hexagonal TiAs (P-6m2) was studied in HISS, where its magnetization M equals 0.49 μ_B/atom.

Within DFT (PBEsol), rhombohedral Pd3Mo (R-3m) (shear strain of +4.5% between the [1-100] and [11-20] directions) is found to have a density of states within about 0.2 eV of the Fermi energy of 0.985 states/eV per atom, a mean Fermi speed of 4.048 10⁵ m/s, a strain-induced change in total energy of 4.430 meV per atom and a shear stress of 2.172 GPa.

Within SevenNet-0 (machine-learned potential), tetragonal Ag3AsS4 (I-42m) (remark: without LO-TO splitting) is found to have an ω_max(Γ) of 325 1/cm.

Within DFT (PBEsol), monoclinic Zn2Ca2SiGe (C2/m) is found to have an enthalpy of formation of -0.52 eV/atom.

Within r2SCAN meta-GGA, rhombohedral ZnCd4Mg2Se7 (R3m) is found to have an average electron effective mass of 0.14 mₑ.

Within PET-OMAD-S (machine-learned potential), monoclinic ZnPb3STe2Se (Pm) is found to have a bulk elastic modulus of 29 GPa.

monoclinic Pt10RhIr (C2/m) ((001) biaxial strain, ε = +1.5%) was studied in DFT (PBEsol), where its lowest ω_opt(Γ) (< 0 if imaginary) equals 84.77 1/cm.

Within r2SCAN meta-GGA, Zn4SSeTe2 (R3m) is found to have a volume per atom of 24.8 Å3/atom.

theta-Al2O3 (C2/m) (ε_[010] = -0.5%, uniaxial) was studied in DFT (PBEsol), where its total (electronic + ionic) dielectric constant equals 8.8. In experiments on unstrained Al2O3 (phase not stated), the static permittivity is 10 (approximate).

Within r2SCAN+rVV10, hexagonal MoSnS2Se2 (P-6m2) (remark: doubtful: the gap is so narrow that the bands may be crossed or inverted) is found to have a theoretical E_gap of 0.10 eV.

Within r2SCAN meta-GGA, Mg2In (Immm) (remark: without LO-TO splitting) is found to have an ω_max(Γ) of 241 1/cm.

Within PET-OMat-S (machine-learned potential), monoclinic Ni5V (C2/m) (ε_[001] = +1%, uniaxial) is found to have a strain-induced change in total energy of 0.776 meV per atom and a uniaxial tensile stress (negative in compression) of 2.243 GPa.

tetragonal Ag2EuSi2 (I4/mmm) was studied in PBEsol+U+SOC, where its magnetization M equals 1.39 μ_B/atom.

tetragonal AgSrSi3 (I4mm) was studied in AM05, where its density of states within about 0.2 eV of the Fermi energy equals 0.235 states/eV per atom.

Within r2SCAN+D3(BJ)-ATM, AlGaO2 (Imm2) is found to have a total (electronic + ionic) dielectric constant of 10.0.

Within DFT (PBEsol), triclinic Zn2Ge2P2SbAs (P1) (remark: doubtful) is found to have an average electron effective mass of 0.05 mₑ.

Be2Zn3CdSe2S2Te2 (P1) was studied in PET-MAD-S 1.6+D3(BJ) (machine-learned potential), where its bulk elastic modulus equals 63 GPa.

trigonal LaCaCsCl6 (P312) was studied in DFT-LDA (remark: doubtful: it relaxed to a cell whose proportions differ from the given one's by over 8%), where its bulk elastic modulus equals 13 GPa.

Within HSE06 hybrid DFT, LaIrRh (Imma) is found to have an enthalpy of formation of -0.81 eV/atom.

tetragonal Al2GaIn2P5 (I-4m2) (shear strain of +0.75% between the [110] and [001] directions) was studied in DFT (PBEsol), where its total (electronic + ionic) dielectric constant equals 12.3.

tetragonal ZnHg2CdTe4 (P-4m2) was studied in DFT-LDA (remark: without LO-TO splitting), where its ω_max(Γ) equals 177 1/cm.

Within LDA+U, hexagonal Ga2CuAuO4 (P-6m2) (at p = 8 GPa) is found to have a theoretical lowest direct bandgap of 1.684 eV.

hexagonal TiHf5S6 (P-62m) ((0001) biaxial strain, ε = -1%) was studied in DFT (PBEsol), where its lowest ω_opt(Γ) (< 0 if imaginary) equals 135.5 1/cm.

Heusler Co2MnGe (at p = 2.5 GPa) was studied in HSE06 hybrid DFT, where its magnetization M equals 1.34 μ_B/atom. Experiment gives Co2MnGe (Fm-3m) at ambient pressure a saturation moment per atom of 1.272 μB (polycrystal, saturation magnetisation from M-H loops at 5 K).